Simulation summary

Ba3CaRu2O9 (P63/mmc) by r²SCAN+rVV10 (remark: not the ground state) → largest atomic spin magnetic moment 1.118 Bohr magnetons
Cs2MnSnTe4 (Fddd), (001) surface, thickness t = 6.3 Å by GGA-PBEsol → largest atomic spin magnetic moment 4.239 Bohr magnetons
Cr2Ag2SbS6 (C2/m) by LDA+U → largest atomic spin magnetic moment 3.014 Bohr magnetons
CaSe2O5 (C2/c), neutral Cu interstitial defect (Cu(i)), simulation box of 32 atoms by GGA-PBEsol (remark: doubtful: differences from other cells or methods may come from unequal k-meshes, smearings or other settings) → largest atomic spin magnetic moment 0.177 Bohr magnetons
Y2MnAsO8 (I-4m2) by HSE → largest atomic spin magnetic moment 1.616 Bohr magnetons
Y6Mn2Al2PS13 (P1) by r²SCAN (remark: not the ground state) → largest atomic spin magnetic moment 4.158 Bohr magnetons
NiC4N6 (P42/mnm) by r²SCAN → largest atomic spin magnetic moment 1.686 Bohr magnetons; vs observed: NiC4N6 (Pnnm): ordered moment = 2.21 μB (for Ni, neutron powder diffraction)
YAlO3 (Pnma), Mo substituting for Al (Mo(Al)), 1 out of 8 by HSE (remark: doubtful: differences from other cells or methods may come from unequal k-meshes, smearings or other settings) → largest atomic spin magnetic moment 1.808 Bohr magnetons
Cu2MgZnP4O14 (C2) by r²SCAN (remark: doubtful: two programs disagree under PBEsol) → largest atomic spin magnetic moment 0.736 Bohr magnetons, ΔE_mix vs. C2/c CuZnP2O7 and C2/c CuMgP2O7 -1.272 meV/atom
Y6MoO12 (R-3), Hf substituting for Y (Hf(Y)), 1 out of 12 by r²SCAN (remark: doubtful: two programs disagree under PBEsol) → largest atomic spin magnetic moment 0.599 Bohr magnetons
Ba2FeBiO6 (I4/mmm) by HSE (remark: not the ground state) → largest atomic spin magnetic moment 3.286 Bohr magnetons
β-RbCrCl3, (110) surface, thickness t = 12.0 Å by GGA-PBEsol (remark: not the ground state) → largest atomic spin magnetic moment 3.465 Bohr magnetons
wolframite-type ScTaO4, Se substituting for Sc (Se(Sc)), 1 out of 4 by r²SCAN (remark: doubtful: the result may have an error that comes from the set-up or the analysis) → largest atomic spin magnetic moment 0.262 Bohr magnetons
Ca4IrO6 (R-3c) by LDA → largest atomic spin magnetic moment 0.534 Bohr magnetons; vs observed: ordered moment = 0.42 μB (for Ir, 4 K, neutron powder diffraction)
Fe4Pt5Ni (P4/mmm), (110) surface, 7.6 Å film by HISS (remark: doubtful: the cells may be in different spin or electronic states, so their differences needn't come from the stated change) → largest atomic spin magnetic moment 3.585 Bohr magnetons
CaMnRhP2 (I-4m2), (100) surface, thickness t = 3.9 Å by HSE → largest atomic spin magnetic moment 3.915 Bohr magnetons